Simulation summary

wurtzite CdTe, (11-20) surface, 6.9-Å-thick slab by HSE06@PBE => theoretical band gap Eg 2.54 eV; vs experiment: CdTe (P63mc): band gap 1.47 eV (film, UV-Vis absorption)
orthorhombic MoVS4 (space group Pmmn), atomically thin sheet, layer count 2 by LDA => theoretical band gap Eg 0.00 eV
monoclinic ordered Ge0.5Si0.5O2 (space group C2) by HSE06 => theoretical band gap Eg 6.01 eV
ST12 Ge by PBE => theoretical band gap Eg 0.28 eV
RuTaO4 (space group Cmmm) by PBE => theoretical band gap Eg 0.00 eV
orthorhombic Sb2Se3 (space group Pnma), atomically thin sheet, layer count 2 by HSE06@PBE => theoretical band gap Eg 1.19 eV; vs experiment: bulk Sb2Se3 (orthorhombic, Pnma): band gap 1.2 eV (0 K, approximate)
Janus SnSSe (space group P3m1), sheet, 5 layers by PBE0@PBE => theoretical band gap Eg 1.56 eV; vs experiment: SnSSe (alloy, P-3m1): band gap 1.59 eV (nanostructure, diffuse reflectance)
monoclinic ordered Bi2S1.5Te1.5 (space group C2/m) by HSE06 (remark: doubtful: the step to a band edge, which was taken from another method's bands, may not hold here) => theoretical band gap Eg 0.00 eV; vs experiment: Bi2S1.5Te1.5 (alloy, R-3m): band gap 0.2 eV (ARPES at 10-80 K)
tetragonal Bi2Pd, atomically thin sheet, layer count 2 by PBE+D3(BJ) => theoretical band gap Eg 0.00 eV; vs experiment: bulk Bi2Pd (β, I4/mmm): band gap 0 eV (a metal, no gap)
TiTaSi2 (space group Immm), (100) surface, 5.4 Å film by PW91 => theoretical band gap Eg 0.00 eV
tetragonal LaPd2Sb2 (space group P4/nmm), (100) surface, 4.6-Å-thick slab by rev-vdW-DF2 => theoretical band gap Eg 0.00 eV; vs experiment: bulk LaPd2Sb2 (CaBe2Ge2 type, P4/nmm): band gap 0 eV (a metal, no gap)
hexagonal Pd2BiSb (space group P-6m2) by PW91 => theoretical band gap Eg 0.00 eV
orthorhombic ordered Sn0.5Si0.5O2 (space group P21212), (010) surface, 9.8-Å-thick slab by PBE0@PBE => theoretical band gap Eg 4.45 eV
CoPdNi, (11-20) thin film, approx. thickness 8 Å, In instead of the outermost Pd by PW91 => theoretical band gap Eg 0.00 eV
trigonal GaAl2P3 (space group P3m1) by PBEsol => theoretical band gap Eg 1.43 eV
SiCO4 (space group P1) by PBEsol => theoretical band gap Eg 6.38 eV
anti-CdCl2-type Cs2O, (11-20) surface, 6.2-Å-thick slab by SCAN => theoretical band gap Eg 1.07 eV; vs experiment: Cs2O (R-3m): band gap 2.1 eV (n-type, approximate)
HfTiO4 (space group Pc) by PBEsol => theoretical band gap Eg 2.87 eV; vs experiment: HfTiO4 (orthorhombic, Pbcn): optical gap 3.42 eV (film, as deposited, indirect allowed transition, XPS Hf:Ti 0.48:0.52, optical absorption)
Mn3Pt (space group P63/mmc), (10-10) surface, 8.9 Å film by PBEsol (remark: doubtful) => theoretical band gap Eg 0.00 eV; vs experiment: bulk Mn3Pt (cubic L1_2, Pm-3m): band gap 0 eV (metallic, no gap)
N-phase NaNbO3 by LDA => theoretical band gap Eg 2.70 eV; vs experiment: NaNbO3 (Pbcm): band gap 3.4 eV (approximate typical value)
orthorhombic ordered CuCl0.5Br0.5 (space group Pmc21), (010) surface, 6.6-Å-thick slab by PBEsol => theoretical band gap Eg 1.35 eV
Heusler Ru2FeSn, (110) surface, 8.7-Å-thick slab by PBEsol => theoretical band gap Eg 0.00 eV
monoclinic ordered Cd0.5Zn0.5O (space group Cm), (010) surface, 5.1-Å-thick slab by PBEsol => theoretical band gap Eg 1.08 eV
o-HfO2 (space group Pca21), (100) surface, 10.5-Å-thick slab by PBEsol => theoretical band gap Eg 4.10 eV; vs experiment: bulk HfO2 (phase not stated): band gap 5.78 eV